DFT results

DFT (r2SCAN) predicts that Sr$_2$BiSbO$_6$ (P2$_1$/c) has a bulk modulus of 135 GPa.
DFT (r2SCAN) gives Ca$_3$LaIn$_2$ (Pmc2$_1$) a bulk modulus of 31 GPa.
DFT (r2SCAN) predicts that Ge$_3$Sb$_4$O$_{12}$ (I$\bar{4}$3d) has a bulk modulus of 36 GPa.
DFT (r2SCAN) predicts that Ni$_9$CuGa$_2$ (P4/mmm) has a bulk modulus of 203 GPa.
DFT (r2SCAN) gives FeGeP$_6$ (C2/m) a bulk modulus of 117 GPa.
DFT (r2SCAN) gives α-PbO2-type germanium dioxide a bulk modulus of 263 GPa. Experiment gives GeO2 (Pbcn) a bulk modulus of 256 GPa (powder, diamond-anvil X-ray diffraction).
DFT (r2SCAN) gives Ni3Pd3Pt (R-3) a bulk modulus of 192 GPa.
DFT (r2SCAN) predicts that Ti$_3$Mn (P4/mmm) has a bulk modulus of 132 GPa.